Simulation summary

HSE06+D3 gives CuLa3O2S3 (Pnma, No. 62) a lattice parameter a of 13.838 angstrom, a cell length b of 3.882 angstrom and a lattice parameter c of 12.317 angstrom. When it is measured, a = 14.032, b = 3.934, c = 12.521 Å (diffraction, on the paper's own axes).
HSE predicts that LuSi (Cmcm) has a lattice parameter a of 4.169 angstrom, a cell length b of 10.243 angstrom and a lattice parameter c of 3.767 angstrom. Measurements on it find a = 4.15, c = 3.75 Å (on the paper's own axes).
optB86b-vdW predicts that olivine Cd2GeO4 has a lattice parameter a of 11.208 angstrom, a cell length b of 6.615 angstrom and a lattice parameter c of 5.246 angstrom. In experiments on it, a = 11.12, b = 6.57, c = 5.19 Å (diffraction, on the paper's own axes).
OFR2 gives rock-salt CaTe (Fm-3m, No. 225) a lattice parameter a of 6.307 angstrom. In the lab, it shows a = 6.34 Å (rock-salt, 298 K).
revPBE gives 2H-WSe2 (remark: it relaxed far from the starting structure) a lattice parameter a of 3.340 angstrom and a lattice parameter c of 19.239 angstrom. In the lab, it shows a = 3.282, c = 12.96 Å (2H hexagonal, quoted from earlier work).
GGA-PBEsol predicts that orthorhombic CaCl2 (Pnnm) has a lattice parameter a of 6.202 angstrom, a cell length b of 6.415 angstrom and a lattice parameter c of 4.127 angstrom. In experiments on it, a = 6.24, c = 4.2 Å (on the paper's own axes).
vdW-DF-cx predicts that MnSO4 (Cmcm) has a lattice parameter a of 5.318 angstrom, a cell length b of 8.028 angstrom and a lattice parameter c of 6.735 angstrom. Experiment gives it a = 5.267, b = 8.046, c = 6.848 Å (diffraction, on the paper's own axes).
GGA-PBE predicts that cotunnite-type ThS2 has a lattice parameter a of 7.283 angstrom, a cell length b of 4.302 angstrom and a lattice parameter c of 8.656 angstrom. Measurements on it find a = 7.267, b = 4.273, c = 8.615 Å (diffraction, on the paper's own axes).